With DFT-PBEsol, we obtain for GaB3As3Sb in P3m1 a bulk modulus of 104 GPa.
Calculations on Cs3TaO2S2 in Imm2 (at 0.5 GPa) with DFT-r2SCAN yield a lattice constant a of 6.815 Å, a lattice constant b of 10.73 Å, a lattice constant c of 7.236 Å, a density of 4.242 g/cm³, a mean distance to the nearest neighbour of 2.441 Å and a shortest distance from O to its first shell of neighbours of 1.804 Å.
Calculations on TiTaAlC in P-6m2 with DFT-HSE06 (remark: doubtful: it includes the strain energy of another functional's geometry) yield a formation energy of -0.80 eV per atom.
Calculations on Cu2HgSiSe4 in I-42m (-4.5% (001) biaxial strain) with DFT-HSE06 yield a lowest optical phonon at the zone centre (negative if imaginary) of 37.70 cm⁻¹.
Calculations on Ba2Zn in Amm2 (in the Ba2Au lattice) with DFT (LDA) yield a density of states within about 0.2 eV of the Fermi level of 0.983 states/eV per atom, a mean Fermi velocity of 2.563 10⁵ m/s, a Drude plasma energy (mean over directions) of 1.777 eV and a resistivity times mean free path, ρλ (mean over directions) of 46.58 10⁻¹⁶ Ω m².
With DFT-PBEsol, we obtain for barium aluminum niobate (Ba2AlNbO6) in Fm-3m a static dielectric constant of 26.4.
With HSE06+D3(BJ), we obtain for In4Se5S in Cm a volume of 24.2 Å³ per atom.
With PET-OMAD-S (machine-learned potential), we obtain for ScTi in Pmma a shear modulus (Hill average) of 25.91 GPa, a Young's modulus (Hill average) of 68.88 GPa, a highest zone-centre vibration of the computed cell of 255.8 cm⁻¹, an energy of mixing from Ti and Sc in the P63/mmc structure of 75.68 meV/atom, a Poisson's ratio (Hill average) of 0.330 and a longitudinal speed of sound in a polycrystal of 5.118 km/s.
Calculations on Sr4SbTe2Cl in I4/mmm with TM (remark: doubtful) yield an electron effective mass of 0.37 electron masses.
Calculations on NbLiCu4 in F-43m with DFT-r2SCAN yield an electron-phonon coupling constant λ of 0.595 and an electrons' mean free path at 300 K of 2.710 nm.
With DFT-PBEsol, we obtain for CsTlZrF6 in P312 a mean electronic relative permittivity of 2.215, a long-wavelength refractive index (mean over directions) of 1.488 and a birefringence (extraordinary less ordinary index) of -0.092.
Calculations on Mg2Zr2Zn in I4/mmm with DFT-PBEsol yield a lowest optical phonon at the zone centre (negative if imaginary) of 92.25 cm⁻¹.
With DFT-r2SCAN, we obtain for NaTl2GaF6 in P-3m1 a lowest optical phonon at the zone centre (negative if imaginary) of 40.88 cm⁻¹, a mean electronic relative permittivity of 2.491, a long-wavelength refractive index (mean over directions) of 1.578 and a birefringence (extraordinary less ordinary index) of -0.112.
With SCAN, we obtain for LiZn2GaSe4 in I-42m a computed band gap of 2.11 eV.
With r²SCAN+rVV10, we obtain for lead zirconium oxide (PbZrO3) in P21/m (at 16 GPa) a volume of 12.4 Å³ per atom. In the lab, PbZrO3 (Pbam) at ambient pressure shows a volume of 14.25 Å³/atom (300 K, diffraction).
With PBEsol+DMFT, we obtain for MnGa2 in P4/mmm a largest lasting moment of a d shell in the paramagnet of 1.500 μB, a largest instantaneous moment of a d shell of 2.403 μB and a mass enhancement of the quasiparticles of 3.396.